First-principles data

PBEsol run on CuGa4AlTe8 [P-42m] finished: volume = 29.4 Å^3/atom
HSE06 run on TaAl [Pm-3m] finished: volume = 16.5 Å^3/atom
PBEsol run on BaCu2Se2 [Pnma], -1.2% biaxial strain in the (001) plane finished: volume = 20.7 Å^3/atom [expt.: unstrained BaCu2Se2 (Pnma): volume = 21.75 Å³/atom (diffraction)]
PET-OMat-S (machine-learned potential) run on Sc8Sn4TeSe3 [R-3m] finished: volume = 23.8 Å^3/atom
PET-OMat-S+D3(BJ) (machine-learned potential) run on Mg3Zn3S2Se4 [P3m1], at 4 GPa finished: volume = 21.7 Å^3/atom
GFN1-xTB (tight binding) run on Ge-III, -1.5% biaxial strain in the (100) plane finished: volume = 21.9 Å^3/atom [expt.: unstrained Ge (P43212): volume = 20.45 Å³/atom (diffraction)]
PBEsol run on Ba2IrAu [R3m], +2.4% biaxial strain in the (0001) plane finished: volume = 38.3 Å^3/atom
PBEsol run on marcasite FeS2 [Pnnm], -1.2% uniaxial strain along [010] finished: volume = 12.9 Å^3/atom [expt.: unstrained FeS2 (Pnnm): volume = 13.61 Å³/atom (diffraction)]
SevenNet-l3i5 (machine-learned potential) run on Li3UO4 [I4/mmm] finished: volume = 10.7 Å^3/atom
PBEsol run on Cu2ZnSnS4 [Ama2] finished: volume = 19.5 Å^3/atom [expt.: Cu2ZnSnS4 (I-4): volume = 20.02 Å³/atom (293 K, diffraction)]
MACE-MPA-0 (machine-learned potential) run on Co2Ag2Cu [R3m] finished: volume = 14.1 Å^3/atom
MACE-MPA-0 (machine-learned potential) run on Ti5Mn4Cu [P4/mmm] finished: volume = 13.4 Å^3/atom
PET-OMat-S (machine-learned potential) run on CdBe4S2Se3 [I-4m2] finished: volume = 18.2 Å^3/atom
HSE06 run on Zr2Te [Cmcm], +1.5% biaxial strain in the (010) plane finished: volume = 22.5 Å^3/atom
SevenNet-l3i5 (machine-learned potential) run on Pd8Ag [I4/mmm], +2.4% biaxial strain in the (001) plane finished: volume = 15.9 Å^3/atom
GFN1-xTB (tight binding) run on In5CN4 [I4/m], +1.5% biaxial strain in the (110) plane finished: volume = 14.7 Å^3/atom
PET-OMat-S (machine-learned potential) run on ordered Ta0.5Nb0.5Ni2 [P-3m1] finished: volume = 12.9 Å^3/atom
r2SCAN run on Fe4Ni3Mn [Pmmm] (remark: doubtful) finished: volume = 11.7 Å^3/atom
EAM (force field) run on Cu4Ag2Al9 [C2] finished: volume = 15.5 Å^3/atom
HSE06+D3 run on C4H5N3O2 [P1] finished: volume = 9.6 Å^3/atom [expt.: volume = 9.69 Å³/atom (105 K, diffraction)]
HSE06 run on Al2SSe2 [I41md], -3.6% uniaxial strain along [110] finished: volume = 27.2 Å^3/atom
PBEsol run on Ta5V3 [P4/mmm] finished: volume = 15.9 Å^3/atom
MACE-MPA-0 (machine-learned potential) run on BiAsO4 [I41/amd] finished: volume = 14.8 Å^3/atom [expt.: BiAsO4 (P21/c): volume = 13.35 Å³/atom (diffraction)]
N12 run on NaCl-type GaN finished: volume = 9.2 Å^3/atom [expt.: GaN (P63mc): volume = 11.52 Å³/atom (diffraction)]